| Compound | Symmetry | Case | measured | Method | Remark | Result |
|---|---|---|---|---|---|---|
| ScAlBr2Cl4 | P-1 | - | - | PET-OMat-S (machine-learned potential) | - | formation energy per atom -1.7 eV per atom |
| Cd3MgZn2S4Se2 | P3m1, #156 | - | - | SevenNet-0 (machine-learned potential) | - | elastic stiffness constant C44 13.29 GPa; highest zone-center phonon frequency of the computed cell 292.6 cm-1; excess enthalpy over a mechanical mixture of P3m1 Cd3Zn3S4Se2 and P3m1 Cd3Mg3S4Se2 12.43 meV atom⁻¹ |
| Y2Se3 | R-3m, #166 | 2D slab, 1 ML | - | r2SCAN | - | IP 7.1 eV |
| MnMoO4 | P2/c, #13 | - | MnMoO4 (monoclinic, C2/m): formation enthalpy = -1191.6 kJ/mol (298 K) | LDA | not the ground state | formation energy per atom -2.1 eV per atom |
| HgCdS2 | Cm, #8 | neutral missing Hg atom (v_Hg) (site 2 of 3), 36-atom supercell, elemental reference states | - | PET-OMat-S (machine-learned potential) | - | defect formation energy 2.4 eV |
| ζ′-Au5Sn | - | Bi-for-Sn substitution (Bi_Sn), sublattice concentration 1/4 | - | PET-OMat-S (machine-learned potential) | - | substitutional energy 0.5 eV |
| MoP(11-20) surface | P-6m2, #187 | 8.0 Å thick layer | - | r2SCAN+rVV10 | doubtful: it includes the strain energy of another functional's geometry | surface formation energy 2.9 J/m² |
| B2 NiGa | Pm-3m, #221 | Si-for-Ga substitution (Si_Ga), sublattice concentration 1/16 | - | PBE | - | lattice parameter along the a axis 2.913 Å; mean distance between the dopant and its 8 nearest neighbours 2.424 Å; ΔV_atom/V_atom -0.547 % |
| Bi2Se | P-3m1 | - | - | PBEsol | doubtful | density of states within about 0.4 eV of the Fermi energy 0.436 states/eV per atom |
| CaCO | I4mm | (100) surface, 3.6 Å film | - | PBEsol | - | average nearest-neighbour interatomic distance 1.642 Å; distance between the top and bottom atomic planes of the slab 2.087 Å; shortest interatomic contact 1.267 Å |
| ZrNbN2 | P-6m2, #187 | - | - | PW91 | - | density of states within about 0.2 eV of the Fermi energy 0.382 states/eV per atom; average Fermi velocity 4.240 10⁵ m/s |
| Cd5HgSe3Te3 | Cm, #8 | - | - | PBEsol | - | V/N 31 A^3/atom |
| Ga2TeSe | - | 2D slab | - | PBE+D4 | doubtful | IP 5.4 eV |
| Cd4SSeTe2(11-20) surface | R3m, #160 | 8.8 Å thick layer | - | r2SCAN | - | surface formation energy 0.3 J/m² |
| CuAsN2 | I-42d | - | - | PBE | doubtful: it includes the strain energy of another functional's geometry | formation energy per atom 0.6 eV per atom |
| BN | P-6m2, #187 | O-for-N substitution (O_N) (site 2 of 2), sublattice concentration 1/18 | - | r2SCAN+rVV10 | - | net spin magnetisation per cell 1 μB; maximum local spin moment 0.083 μB |
| LiMnS2 | R-3m, #166 | - | - | MACE-MPA-0 (machine-learned potential) | not the ground state; without LO-TO splitting | highest Γ-point phonon frequency 284 cm-1 |
| InAl2P3(010) surface | Imm2, #44 | 12.0 Å thick layer | - | HSE06@PBE | - | conduction band minimum below the vacuum level 4.2 eV |
| α-Sn | Fd-3m | (111) surface, 15.1 Å film, hydrogen-capped | - | WC | - | density of states within about 0.2 eV of the Fermi energy 0.030 states/eV per atom; excess energy per unit surface area vs. the bulk and free H2 molecules 0.405 J/m² |
| Tl2VCS | P-6m2, #187 | - | - | PBEsol | - | density of states within about 0.2 eV of the Fermi energy 0.587 states/eV per atom; near-E_F spin polarization 62.66 %; shear modulus (VRH average) 25.44 GPa; Young's modulus (Voigt–Reuss–Hill average) 69.00 GPa; elastic stiffness constant C11 125.4 GPa; elastic stiffness constant C12 77.36 GPa |
| NbSnS4 | P2/m | sheet, 1 layer | - | LDA | - | vacuum work function 5.9 eV |
| Zr2SiGe(010) surface | Pmn21, #31 | 14.0 Å thick layer | - | optB88-vdW | doubtful: it includes the strain energy of another functional's geometry | surface formation energy 2.2 J/m² |
| WMoTe4 | Cm | sheet, 3 layers | - | r2SCAN+D3(BJ) | doubtful | IP 4.9 eV |
| Sc3Ga2N5 | C2/m, #12 | - | - | PBEsol | - | V/N 11 A^3/atom |
| θ-Al2O3(001) surface | C2/m, #12 | 22.0 Å thick layer | Al2O3 (phase not stated): mean surface energy = 0.9 J/m² | PBE | - | surface formation energy 1.4 J/m² |
| FeI2 | P-3m1, #164 | neutral interstitial H atom (H_i), supercell of 24 atoms, under iodine-rich conditions | - | MACE-MPA-0 (machine-learned potential) | doubtful: it includes the strain energy of another functional's geometry | defect formation energy 0.7 eV |
| Sn4C3Ge | R3m, #160 | neutral Sn on the Ge site (Sn_Ge), supercell size: 32 atoms | - | rev-vdW-DF2 | - | density of states within about 0.4 eV of the Fermi energy 0.194 states/eV per atom |
| Pb2SeTe | P4mm, #99 | - | PbSe0.5Te0.5 (alloy, Fm-3m): band gap = 0.3 eV (300 K, optical gap) | HSE06@PBE | - | computed lowest direct band-gap energy E_dir 0.683 eV |
| CsRbO6Cl2 | R3m, #160 | - | - | SevenNet-0 (machine-learned potential) | - | K_0 13 GPa |
| CdI2-type TiTe2 | - | - | a = 3.79, c = 6.45 Å (CdI2 type) | PBE+D3(BJ) | - | lattice parameter along the a axis 3.697 Å; cell length c 6.373 Å |
| MoCr2Si6(001) surface | C222, #21 | 6.4 Å thick layer | - | PBE | doubtful | surface formation energy 1.9 J/m² |
| MnZn(110) surface | Pm-3m, #221 | 12.5 Å thick layer | - | PBEsol | - | net magnetization 1.5 μ_B/atom |